First-principles data

We ran our DFT code (PBE-D3) on Ge-doped GaPO4 (ATO framework) with a charge-compensating proton and found that its binding of NH3 is 125 kJ/mol, its binding of H2O is 74.2 kJ/mol, its density is 2.92 g/cm³ and its largest sphere that passes is 4.0 Å. When NaCaSb3O9 (R-3, rhombohedral) is calculated with PBEsol, the magnetic moment is 0.0 μB/atom. We ran r2SCAN on neodymium oxyselenide (I4/mmm, tetragonal) and found that its volume is 20 Å³/atom. In the lab, Nd2O2Se (P-3m1) shows a volume of 19.12 Å³/atom (diffraction). We ran r2SCAN on BOCl (Pca21) and found that its electronic permittivity by r2SCAN is 2.96. When BaAlO(BO3) (Pccn) is calculated with r2SCAN, the volume is 15 Å³/atom. When ZrNi2P2 (I4/mmm, tetragonal) is calculated with r2SCAN, the magnetic moment is 0.0 μB/atom. When the (100) surface of RhPb2 (I4/mcm) is calculated with PBE, the surface energy is 0.5 J/m2. We ran PBEsol rigid separation on the TiN/HfO2(2.5 nm)/SiO2(0.5 nm) MOS structure whose oxygen and contact planes respectively contain 2 N and 2 Sc and found that its work of separation is 6.96 J/m². When Nd6Cu2Al10H (P-6, hexagonal) (no spin) is calculated with r2SCAN, the volume is 21 Å³/atom. When BaPb(OH)4 (P2, monoclinic) is calculated with r2SCAN+rVV10, the formation energy is -1.5 eV/atom. When 4H-SiC, doped with 10^17 cm⁻³ Al, grown at 2175 °C with anion share 1 is calculated with VASP (PBEsol with hybrid band edges) (remark: in holes, at the solubility limit), the log10 of the doping limit per cm³ is 17.98. When DyMgNi4 (F-43m, cubic) is calculated with r2SCAN (remark: 4f moments left out), the magnetic moment is 0.1 μB/atom. When RbBaAl3Si (P4/nmm, tetragonal) is calculated with r2SCAN, the density is 3.24 g/cm³, the energy above competing phases is 94 meV/atom, the cohesive energy is 3.21 eV/atom and the states at Fermi level is 0.21 per eV per atom. When CsHg (R-3m, rhombohedral) is calculated with PBEsol, harmonic, the lowest optical phonon at Γ (negative if imaginary) by PBEsol is 31 cm⁻¹, the highest phonon at Γ without the LO shift by PBEsol is 72 cm⁻¹, the lowest phonon among the waves that double the cell (negative if imaginary) by PBEsol is 5 cm⁻¹, the most imaginary phonon (negative, or 0 if there is none) by PBEsol is 0 cm⁻¹, the top of the phonon spectrum by PBEsol is 76 cm⁻¹ and the mean phonon frequency by PBEsol is 43 cm⁻¹. When Zr3Mo2Al3B (P63/mcm, hexagonal) is calculated with r2SCAN, the volume is 17 Å³/atom. When lead(IV) sulfide (R-3m, rhombohedral) is calculated with r2SCAN+rVV10, the formation energy is -0.1 eV/atom.